DFT results

Formula & Space group & experiment & Theory & Remark & Result \\
\hline
rhombohedral Mn7Fe2S8 & R-3m & - & DFT-r2SCAN & - & largest atomic moment 4.43 μB; magnetisation 0.00 T \\
tetragonal Be3MnSe4 & I-42m & - & DFT-r2SCAN & - & largest atomic moment 4.23 μB; magnetisation 0.00 T; lead of parallel spins over the best other order -8 meV per magnetic atom \\
Mn2Au & I4/mmm & ordered moment = 4.56 μB (single crystal, for Mn, 295 K, single-crystal neutron diffraction) & DFT-r2SCAN & - & largest atomic moment 3.99 μB; magnetisation 0.00 T; size of the spin polarisation at Fermi level 0.00 %; lead of parallel spins over the best other order -394 meV per magnetic atom \\
rhombohedral Li2VTe2 & R-3m & - & HSE06+D3 & - & largest atomic moment 2.59 μB; magnetisation 0.00 T; lead of parallel spins over the best other order -17 meV per magnetic atom \\
orthorhombic Li2Ni3TiO8 & P212121 & - & r²SCAN+U & the magnetic order is undecided & largest atomic moment 0.96 μB; magnetisation 0.17 T; lead of parallel spins over the best other order 1 meV per magnetic atom \\
L11 CoPt & - & CoPt (L1_0, P4/mmm): saturation magnetisation = 1.01 T; CoPt (P4/mmm): ordered moment = 1.7 μB (powder, for Co, neutron diffraction) & DFT-r2SCAN & - & largest atomic moment 2.09 μB; magnetisation 0.97 T; size of the spin polarisation at Fermi level 62 %; lead of parallel spins over the best other order 112 meV per magnetic atom \\
orthorhombic KFePtO4 & Pmmn & - & r²SCAN+U & - & largest atomic moment 3.99 μB; magnetisation 0.00 T; lead of parallel spins over the best other order -2 meV per magnetic atom \\
trigonal Sc2Mg6N & P-3m1 & - & DFT-r2SCAN & - & largest atomic moment 0.28 μB; magnetisation 0.00 T; size of the spin polarisation at Fermi level 0.00 %; lead of parallel spins over the best other order -10 meV per magnetic atom \\
orthorhombic NbNi2Zn & Pmmn & - & DFT-r2SCAN & - & largest atomic moment 0.31 μB; magnetisation 0.17 T; size of the spin polarisation at Fermi level 9 %; lead of parallel spins over the best other order 6 meV per magnetic atom \\
Zr2Co6B & Fm-3m & - & DFT-r2SCAN & - & largest atomic moment 0.71 μB; magnetisation 0.31 T; size of the spin polarisation at Fermi level 85 %; lead of parallel spins over the best other order 17 meV per magnetic atom \\
MnIn2O4 & Fd-3m & - & DFT-r2SCAN & - & largest atomic moment 4.09 μB; magnetisation 0.00 T; lead of parallel spins over the best other order -16 meV per magnetic atom \\
Ba2CuTeO6 & I4/mmm & - & r²SCAN+U & - & largest atomic moment 0.72 μB; magnetisation 0.00 T; lead of parallel spins over the best other order -22 meV per magnetic atom \\
trigonal Zr5Al2B8 & P-3m1 & - & DFT-r2SCAN & the magnetic order is undecided & largest atomic moment 0.07 μB; magnetisation 0.04 T; size of the spin polarisation at Fermi level 11 % \\
orthorhombic Cu2BeO3 & Pmmn & - & r²SCAN+U+rVV10 & - & largest atomic moment 0.62 μB; magnetisation 0.00 T; lead of parallel spins over the best other order -9 meV per magnetic atom \\
tetragonal Ni5SbAs & P4/mmm & - & DFT-r2SCAN & the magnetic order is undecided & largest atomic moment 0.11 μB; magnetisation 0.06 T; size of the spin polarisation at Fermi level 5 %; lead of parallel spins over the best other order 1 meV per magnetic atom \\
orthorhombic AgScV2Te4 & Pmna & - & DFT-r2SCAN & - & largest atomic moment 2.56 μB; magnetisation 0.00 T; lead of parallel spins over the best other order -110 meV per magnetic atom \\
rhombohedral Cs2Rb2Se & R-3m & - & DFT-r2SCAN & the magnetic order is undecided & largest atomic moment 0.02 μB; magnetisation 0.01 T; size of the spin polarisation at Fermi level 4 % \\
orthorhombic TlGdTi2O6 & Pmc21 & - & DFT-r2SCAN & the magnetic order is undecided & largest atomic moment 6.89 μB; magnetisation 0.00 T; lead of parallel spins over the best other order 0.0 meV per magnetic atom \\
tetragonal Ti4SnTe & I4mm & - & r²SCAN+rVV10 & the magnetic order is undecided & largest atomic moment 0.71 μB; magnetisation 0.15 T; size of the spin polarisation at Fermi level 20 % \\
Sc2RuSn & Fm-3m & - & DFT-r2SCAN & - & largest atomic moment 0.65 μB; magnetisation 0.00 T; size of the spin polarisation at Fermi level 0.00 %; lead of parallel spins over the best other order -9.1 meV per magnetic atom \\
monoclinic AlCrV2O8 & C2/m & - & r²SCAN+U & - & largest atomic moment 2.32 μB; magnetisation 0.00 T; lead of parallel spins over the best other order -1 meV per magnetic atom \\
CaSm2Ni2 & R-3m & - & DFT-r2SCAN & 4f moments left out; the magnetic order is undecided & largest atomic moment 0.31 μB; magnetisation 0.01 T; size of the spin polarisation at Fermi level 18 % \\
trigonal CoCrWO6 & P312 & - & DFT-r2SCAN & the magnetic order is undecided & largest atomic moment 2.31 μB; magnetisation 0.41 T; lead of parallel spins over the best other order 1 meV per magnetic atom \\
monoclinic Mg6Ti2VO5N4 & P2/c & - & DFT-r2SCAN & - & largest atomic moment 1.37 μB; magnetisation 0.00 T; lead of parallel spins over the best other order -231 meV per magnetic atom \\
orthorhombic Gd2TiO5 & - & - & DFT-r2SCAN & the magnetic order is undecided & largest atomic moment 6.87 μB; magnetisation 0.00 T; lead of parallel spins over the best other order -3 meV per magnetic atom \\
rhombohedral NiTeO3 & R-3 & NiTeO3 (Pnma): ordered moment = 1.88 μB (for Ni, along b, 2.5 K, neutron powder diffraction) & r²SCAN+U & - & largest atomic moment 1.70 μB; magnetisation 0.00 T; lead of parallel spins over the best other order -9 meV per magnetic atom \\
tetragonal Mn4Al3Si5 & P4mm & - & DFT-r2SCAN & the magnetic order is undecided & largest atomic moment 1.07 μB; magnetisation 0.00 T; size of the spin polarisation at Fermi level 0.00 %; lead of parallel spins over the best other order 0.0 meV per magnetic atom \\
Re3CoOs & P21/m & - & r²SCANh & the magnetic order is undecided & largest atomic moment 1.56 μB; magnetisation 0.20 T; lead of parallel spins over the best other order 3 meV per magnetic atom \\
hexagonal GaMoO3 & P63/mmc & - & r²SCAN+U & - & largest atomic moment 1.83 μB; magnetisation 0.00 T; lead of parallel spins over the best other order -26 meV per magnetic atom \\
tetragonal Ba4La2Zn & I4/mmm & - & DFT-r2SCAN & - & largest atomic moment 0.06 μB; magnetisation 0.00 T; size of the spin polarisation at Fermi level 0.00 % \\
Bi2Rh2O7 pyrochlore & - & - & DFT-r2SCAN & the magnetic order is undecided & largest atomic moment 0.07 μB; magnetisation 0.03 T; size of the spin polarisation at Fermi level 9 %; lead of parallel spins over the best other order 1 meV per magnetic atom \\
monoclinic Ag5Mn4Ga5CrTe15 & Cm & - & DFT-r2SCAN & the magnetic order is undecided & largest atomic moment 4.36 μB; magnetisation 0.05 T; size of the spin polarisation at Fermi level 100 %; lead of parallel spins over the best other order -34 meV per magnetic atom \\